Calculations on rhombohedral Ge1 Pt1 U1 (R3m) with DFT (r2SCAN) (remark: the magnetic order is undecided) yield a net spin moment of 0.67 Bohr magnetons per atom.

With DFT-PBE, we obtain for orthorhombic B2 Gd1 Os2 (Fddd) a ΔH$_f$ of -0.45 eV per atom.

Calculations on delafossite AuAlO$_2$ (R-3m) with r²SCANh yield a net spin moment of 0.00 Bohr magnetons per atom.

With DFT-PBE, we obtain for triclinic Fe1 Sn1 Te2 (P-1) a volumetric mass density of 5.60 g/cm3, an energy above the lowest-energy combination of other phases of 73 meV per atom and an E$_{coh}$ per atom of 3.36 eV per atom.

With r²SCAN+rVV10, we obtain for monoclinic ordered CuI$_{0.25}$Br$_{0.5}$Cl$_{0.25}$ (Pm) a volumetric mass density of 5.34 g/cm3 and an E$_{coh}$ per atom of 3.11 eV per atom.

With DFT (r2SCAN), we obtain for trigonal Co1 N4 Zr4 (P3m1) (remark: the magnetic order is undecided) a site magnetic moment (max.) of 1.85 Bohr magnetons, a spontaneous magnetization of 0.21 T, a modulus of the electron spin polarization P(E$_F$) of 0.0 % and an E(lowest non-FM order) − E(FM) of 3 meV per magnetic atom.

Calculations on CsNaBiSb (P212121) with r²SCAN+rVV10 yield a V/N of 41.3 Å³/atom.

Calculations on hexagonal Au1 Sc1 Si1 (P-6m2) with DFT (r2SCAN) yield a volumetric mass density of 8.46 g/cm3, an energy above the lowest-energy combination of other phases of -57 meV per atom, an E$_{coh}$ per atom of 4.83 eV per atom and a density of states at the Fermi energy of 0.12 per eV per atom.

With DFT-PBE, we obtain for hexagonal Ga2 Ge4 Li1 Mn6 (P6/mmm) a net spin moment of 1.00 Bohr magnetons per atom.

Calculations on rhombohedral Al1 Bi1 O3 (R3m) with HSE06+D3 yield a ΔH$_f$ of -2.19 eV per atom.

Calculations on monoclinic Cr1 Mn3 S5 Zn1 (C2) with DFT (r2SCAN) yield a V/N of 20.8 Å³/atom.

Calculations on cubic Fe1 Rh1 Sb1 (F-43m) with DFT (r2SCAN) yield a site magnetic moment (max.) of 3.43 Bohr magnetons, a spontaneous magnetization of 0.84 T and a modulus of the electron spin polarization P(E$_F$) of 9 %.

With r²SCAN+rVV10, we obtain for RbCr3As3 (P21/m) (no spin) a volumetric mass density of 5.11 g/cm3, an E$_{coh}$ per atom of 3.20 eV per atom and a density of states at the Fermi energy of 0.279 per eV per atom.

Calculations on monoclinic F6 K3 Mn1 (P2$_1$/c) with r²SCAN+U yield a ΔH$_f$ of -2.99 eV per atom.

Calculations on cubic Au1 In1 Li2 (F-43m) with DFT (r2SCAN) yield a V/N of 17.0 Å³/atom. Experiment gives it a volume of 16.90 Å³/atom (diffraction).

With hybrid DFT (HSE06), we obtain for tetragonal K1 Mn1 Te2 (I-4m2) a net spin moment of 0.00 Bohr magnetons per atom.